Simulation summary

Calculations on the (010) surface of Cd3ZnSe2Te2 (Cm) (6.6 Å film) with PET-OMat-S (machine-learned potential) yield a surface energy of 0.22 J m-2.

With PBE+D3(BJ), we obtain for a (110)-oriented surface of SnGe (F-43m) (film thickness: 6.5 Å, termination: H) a calculated VBM–CBM gap of 0.90 eV.

Calculations on the Nb<sub>Hf</sub> defect in hafnium titanate (Pmc2<sub>1</sub>) (1 in every 4 substituted) with GGA-PBEsol (remark: doubtful: the moment doesn't fit the electron count, so bands are partly filled on this k-mesh) yield a total magnetic moment per cell of 0.671 μB and a largest atomic spin magnetic moment of 0.153 μB.

Calculations on the C<sub>N</sub> defect (site 1 of 6) in InGa<sub>5</sub>N<sub>6</sub> (Cm) (1 in every 18 substituted) with PBE+D3 (remark: doubtful: it includes the strain energy of another functional's geometry) yield a substitutional energy of 3.30 eV.

Calculations on the B<sub>N</sub> defect (next to 2 Hf, 2 Ti and 2 Zr) in HfZr<sub>2</sub>TiN<sub>2</sub> (Amm2) (1 in every 8 substituted) with GGA-PBEsol yield an electronic DOS in a window of about ±0.4 eV centered on the Fermi energy of 0.531 states/eV per atom.

Calculations on the Ta<sub>Lu</sub> defect in fluorite-type lutetium dihydride (Fm-3m) (1 in every 8 substituted) with r²SCAN yield an electronic DOS in a window of about ±0.4 eV centered on the Fermi energy of 0.187 states/eV per atom.

With r2SCAN+rVV10, we obtain for a slab model of the (001) surface of HfNi<sub>4</sub>As<sub>2</sub> (thickness: approx. 8 Å, indexing: ordered cell, substitution: Pt for outermost Ni) an E<sub>vac</sub> − E<sub>F</sub> of 5.06 eV.

With mBJ, we obtain for scandium tantalate (I-4m2) (remark: doubtful) an effective mass of electrons of 0.64 m_e.

With PBE+D3(BJ), we obtain for the V<sub>N</sub><sup>0</sup> defect (site 3 of 8) in GaAlN<sub>2</sub> (Pm) (relative to the pure elements, supercell of 32 atoms) (remark: doubtful: it includes the strain energy of another functional's geometry) a defect formation energy of 3.52 eV.

With PW91, we obtain for hexagonal zinc telluride (P6<sub>3</sub>mc) (remark: doubtful: it includes the strain energy of another functional's geometry) a heat of formation of -0.47 eV/atom. Experiment gives ZnTe (zincblende, F-43m) a formation enthalpy of -119.2 kJ/mol (298 K).

Calculations on TiSnO<sub>4</sub> (P2<sub>1</sub>/c) with HSE03 yield a calculated VBM–CBM gap of 3.06 eV.

Calculations on the V<sub>B</sub><sup>0</sup> defect in hexagonal niobium diboride (supercell of 24 atoms, under niobium-rich conditions) with PET-OMAD-S (machine-learned potential) yield a defect formation energy of -0.31 eV.

With PBE+D3(BJ), we obtain for a free-standing 2D crystal of germanium disulfide (P4<sub>2</sub>/nmc) (layer count 3) a direction-averaged hole mass m<sub>h</sub> (harmonic mean) of 0.690 m_e.

Calculations on a (110)-oriented surface of GeAlAsSe (P4/mmm) (film thickness 11.0 Å) with GGA-PBE yield an E<sub>vac</sub> − E<sub>F</sub> of 4.26 eV.

Calculations on a (101)-oriented surface of thallium monoselenide (I4/mcm) (film thickness 5.2 Å) with DFT-LDA (remark: doubtful: the cells may differ in a second way, such as a distortion that only some of them made, so their differences needn't come from the stated change) yield a calculated min. direct gap of 1.076 eV. In the lab, bulk TlSe (I4/mcm) shows a smallest direct gap of 0.99 eV (in the basal plane, polarised optical measurement).

Calculations on a (11-20)-oriented surface of Pb<sub>2</sub>SSe (R-3m) (film thickness 8.6 Å) with HSE yield an electron affinity of 3.23 eV.

Calculations on a free-standing 2D crystal of SnGeSSe<sub>3</sub> (Cm) (layer count 2) with HSE06@PBE (remark: doubtful) yield an electron affinity of 5.54 eV.

Calculations on a free-standing 2D crystal of cadmium chloride (R-3m) (layer count 4) with vdW-DF-cx yield an electron affinity of 4.15 eV.

With GGA-PBE, we obtain for a sheet of Ge6Te5S a heat of formation of -0.05 eV/atom.

With r2SCAN+rVV10, we obtain for a (100)-oriented surface of TiNbO<sub>4</sub> (I-4m2) (film thickness 5.9 Å) an E<sub>vac</sub> − E<sub>F</sub> of 3.45 eV.

With r2SCAN+D3(BJ), we obtain for Cd substituting for In in CuInSe2 (P3m1) (under +1% of biaxial strain in the (0001) plane (on the ordered crystal's own axes), 25% Cd) a calculated HOMO-LUMO energy gap ΔE<sub>HL</sub> of 0.000 eV.

With PET-OMAD-S (machine-learned potential), we obtain for the Cu<sub>i</sub><sup>0</sup> defect in Si<sub>7</sub>C (P-43m) (supercell of 32 atoms, under silicon-rich conditions) a defect formation energy of 0.65 eV.

With DFT-LDA, we obtain for the V<sub>Ge</sub><sup>0</sup> defect (site 3 of 7) in Ge<sub>7</sub>C (P3m1) (32 atoms per supercell) an electronic DOS in a window of about ±0.4 eV centered on the Fermi energy of 0.241 states/eV per atom.

With HSE06@PBE, we obtain for a (010)-oriented surface of Al<sub>3</sub>PAsSb (Cm) (film thickness 8.2 Å) a calculated min. direct gap of 1.944 eV.